DFT results

Within PET-OMat-S (machine-learned potential), In3Bi2 [C2/m] is found to have a volume of 33.9 Å³/atom. calcite-type ZnCO3 was studied in PBEsol, where its volume equals 9.3 Å³/atom. Experiment gives it a volume of 9.39 Å³/atom (diffraction).